DFT (LDA) run on InAlNSb (P3m1), (11-20) surface, 3.9 Å film finished: calculated minimum direct band gap = 1.460 eV
HSE06@PBE run on ordered Sn0.25Si0.75C (R3m) finished: calculated widest band gap in the vicinity of the Fermi level = 1.401 eV, calculated highest occupied to lowest unoccupied eigenvalue gap = 1.401 eV
DFT (LDA) run on CdNa2Pb (F-43m), Bi substitutional on Cd (Bi_Cd), 1 in 8 (remark: doubtful: it includes the strain energy of another functional's geometry) finished: substitution energy E_sub = 0.30 eV
revPBE run on ordered CoAuIn1.5Al1.5 (Pm) finished: average volume per atom = 18.7 Å^3/atom
DFT-r2SCAN run on cubic GaSb(110) slab, 10.8 Å film finished: surface energy = 0.57 J m⁻²
DFT-PBEsol run on Os (P63/mmc) finished: density of states N(E) averaged over approximately EF ± 0.2 eV = 0.614 states/eV per atom, mean carrier speed at the Fermi energy = 7.736 10⁵ m/s
rev-vdW-DF2 run on MgZnI4 (P2/m), sheet, 2 layers finished: ionization energy = 6.37 eV
DFT-PBE run on zinc-blende AlP(110) slab, 9.7 Å film finished: ionization energy = 5.72 eV
PBE+D3 run on alpha-OSn (P4/nmm), neutral O vacancy defect (Vac_O), 32-atom cell, O-rich finished: energy of formation = 3.64 eV
rigid-ion Morse (force field) run on MgSiO3 (C2/m) finished: average volume per atom = 10.2 Å^3/atom; vs experimental value: MgSiO3 (Pbca): volume = 10.41 Å³/atom (diffraction)
PBE+D3(BJ) run on AlGaSb2 (Cm) finished: heat of formation = -0.08 eV/atom
r²SCAN+D4 run on wurtzite HgTe(10-10) slab, 4.0 Å film finished: E_vac − E_CBM = 3.94 eV; vs experimental value: HgTe (F-43m): electron affinity = 5.5 eV
r²SCAN+rVV10+SOC run on MgZn5S3Te3 (P31m) (remark: doubtful: it includes the strain energy of another functional's geometry) finished: heat of formation = -0.75 eV/atom
PET-OMat-S (machine-learned potential) run on FeSbV(110) slab (F-43m), 8.1 Å film finished: surface energy = 1.59 J m⁻²
PET-OMat-S+D3(BJ) (machine-learned potential) run on In3P2As (P3m1), Zn substituting for In (next to 1 As and 3 P), 1 in 12 finished: substitution energy E_sub = 0.42 eV
EAM (force field) run on Fe2PdPt(110) slab (Pmmm), 6.5 Å film finished: surface energy = 2.00 J m⁻²